Computed values

## GaInPSb (space group #25), (100) biaxial strain, ε = -2.4%
PBEsol results
mean atomic volume: 26.0 Å³ per atom

## 2H-AlP, +2% [1-100] uniaxial strain
PBEsol+D3(BJ) results
mean atomic volume: 20.2 Å³ per atom

## 4H-Ag (space group #194)
PBE results
mean atomic volume: 17.8 Å³ per atom
experiment: volume = 18.04 Å³/atom (diffraction)

## Mo3TaSe8 (space group #187), (0001) biaxial strain, ε = -1.6%
PBE+D3(BJ) results
mean atomic volume: 19.6 Å³ per atom